Calculated properties

Compound	Symmetry	Case	Theory	Remark	Result	measured
Au$_{5}$YAs	P4/mmm, no. 123	constrained to the YPt$_{5}$As lattice	vdW-DF3-opt2	-	density of states within about 0.2 eV of the Fermi level 0.406 states/eV per atom	-
LiN$_{3}$	C2/m, no. 12	-	HSE06	-	calculated band gap 5.04 eV	-
GeP2	Pa-3	-	r²SCAN	-	resistivity at 300 K 15.6 μΩ cm	-
GaCa$_{3}$N$_{3}$	P4/mmm, no. 123	-	rev-vdW-DF2	-	lowest optical phonon at the zone centre (negative if imaginary) 99.92 cm⁻¹	-
ordered In$_{0.25}$Al$_{0.75}$P$_{0.75}$As$_{0.25}$	Amm2, no. 38	P = 1 GPa	PET-OMat-S (machine-learned potential)	-	volume 22.5 Å³ per atom	-
AuRaSeF	P4/nmm, no. 129	-	LDA	without LO-TO splitting	highest zone-center phonon frequency 255 cm⁻¹	-
ordered AcLuTe$_{2.5}$S$_{0.5}$	Cm, no. 8	(010) biaxial strain, ε = -1.6%	r²SCAN	without LO-TO splitting	highest zone-center phonon frequency 214 cm⁻¹	-
GaSbO$_{4}$	P2$_{1}$/c, no. 14	-	HSE06	-	calculated band gap 3.10 eV	-
TiNb3B4	Pmm2	-	HSE06	-	formation energy -0.95 eV per atom	-
SnPt$_{2}$Sc	I4/mmm, no. 139	-	PBEsol	-	volume 17.4 Å³ per atom	SnPt2Sc (Fm-3m): volume 17.28 Å³/atom (diffraction)
D03 GaFe$_{3}$	-	-	r²SCAN	doubtful	volume 12.3 Å³ per atom	GaFe3 (Pm-3m): volume 12.67 Å³/atom (diffraction)
Co$_{3}$Ni$_{2}$Cu	P4/mmm, no. 123	constrained to the PtNi$_{2}$Co$_{3}$ lattice	PBEsol	-	net magnetic moment 1.09 μB per atom	-
ordered AlSb$_{0.6}$As$_{0.4}$	Cm, no. 8	(001) biaxial strain, ε = +1.5%	PBEsol	without LO-TO splitting	highest zone-center phonon frequency 336 cm⁻¹	-
Ni$_{3}$Ba	R$\bar{3}$m, no. 166	-1% axial strain in the [0001] direction	HSE06	-	lowest optical phonon at the zone centre (negative if imaginary) -166.5 cm⁻¹	-
GeSbTe$_{3}$	P2$_{1}$/m, no. 11	-	rVV10	without LO-TO splitting	highest zone-center phonon frequency 168 cm⁻¹	-
Zn$_{6}$Pd$_{3}$ZrHf$_{2}$	Imm2, no. 44	-	vdW-DF-cx	-	density of states within about 0.4 eV of the Fermi level 0.429 states/eV per atom	-
VTiC	P2$_{1}$/m, no. 11	-	PET-OMat-S (machine-learned potential)	-	formation energy -0.56 eV per atom	-
RhPt$_{2}$Mo$_{4}$Nb	P$\bar{4}$m2, no. 115	-	vdW-DF-cx	doubtful: it includes the strain energy of another functional's geometry	formation energy -0.21 eV per atom	-
InPdTiZr	P4mm, no. 99	-	PBEsol	-	density of states within about 0.2 eV of the Fermi level 0.990 states/eV per atom; shear modulus (Hill average) 45.36 GPa; Young's modulus (Hill average) 121.2 GPa; elastic constant C11 155.3 GPa; elastic constant C12 88.89 GPa; elastic constant C13 114.9 GPa	-
Zn$_{3}$Zr$_{4}$Hf	P4/mmm, no. 123	-	r2SCAN-L	doubtful: it relaxed to a cell whose proportions differ from the given one's by over 8%	volume 19.6 Å³ per atom	-
ordered In$_{0.5}$Al$_{1.5}$NAs	P3m1, no. 156	+2.4% shear deformation between [1$\bar{1}$00] and [11$\bar{2}$0]	SOGGA	-	density of states within about 0.2 eV of the Fermi level 0.098 states/eV per atom; energy relative to the unstrained cell 1.150 meV/atom; shear stress 0.810 GPa	-
wurtzite GaN	P63mc	+1% biaxial strain in the (11-20) plane	AM05	-	volume 11.5 Å³ per atom	unstrained GaN (P63mc): volume 11.52 Å³/atom (diffraction)
In2Ga2PSb3	P3m1	-	rMS-RPBEl	doubtful: the cell isn't fully relaxed	formation energy -0.12 eV per atom	-
NiTaAs	P6$_{3}$/mmc, no. 194	-	PBEsol	-	density of states within about 0.2 eV of the Fermi level 0.438 states/eV per atom; shear modulus (Hill average) 75.00 GPa; Young's modulus (Hill average) 201.0 GPa; elastic constant C11 340.3 GPa; elastic constant C12 213.1 GPa; elastic constant C13 147.7 GPa	-
BaHBr2	P2/m	-	N12	-	formation energy -1.62 eV per atom	-
HfSrN$_{2}$	P4/nmm, no. 129	-	CHGNet 0.3.0+D3(BJ) (machine-learned potential)	-	volume 16.5 Å³ per atom	-
wurtz-stannite CdCu$_{2}$SiS$_{4}$	-	+1.5% uniaxial deformation along [010], cell otherwise fixed	HSE06	-	calculated smallest direct gap 2.311 eV	unstrained CdCu2SiS4 (orthorhombic, Pmn21): band gap 2.45 eV
NbLaO$_{4}$	I4$_{1}$/a, no. 88	(001) biaxial strain, ε = +0.8%	MACE-MPA-0 (machine-learned potential)	-	energy relative to the unstrained cell 1.229 meV/atom; mean in-plane stress, positive in tension 1.676 GPa	-
GaYCO	R$\bar{3}$m, no. 166	-	MACE-MPA-0 (machine-learned potential)	-	volume 13.7 Å³ per atom	-
Ga$_{4}$NAs$_{2}$Bi	I$\bar{4}$2m, no. 121	-	HSE06	-	volume 20.9 Å³ per atom	-
PtNb$_{2}$Ta$_{2}$	Cm, no. 8	-	LDA	doubtful: it includes the strain energy of another functional's geometry	energy of mixing from Ta4Pt and Nb4Pt in the I4/m structure -2.091 meV/atom	-
PdTe	Cmcm, no. 63	-	SOGGA	-	volume 20.7 Å³ per atom	PdTe (P63/mmc): volume 21.17 Å³/atom (diffraction)